First-principles data

We ran PET-OMAD-S (machine-learned potential) on In3Ga4P2As5 [R3m] and found that its volume is 24.3 Å³/atom.

When CrO3 [Ama2] is calculated with PBE+D3(BJ), the volume is 14.6 Å³/atom. In experiments on it, the volume is 14.71 Å³/atom (diffraction).

When Al2TeSe [Cm] is calculated with r2SCAN+rVV10, the computed smallest direct gap is 1.337 eV.

We ran PBE on CoNiSi2 [P21] (-1% uniaxial strain along [001]) and found that its density of states within about 0.2 eV of the Fermi level is 0.419 states/eV per atom, its energy relative to the unstrained cell is 0.783 meV/atom and its uniaxial stress, positive in tension is -2.159 GPa.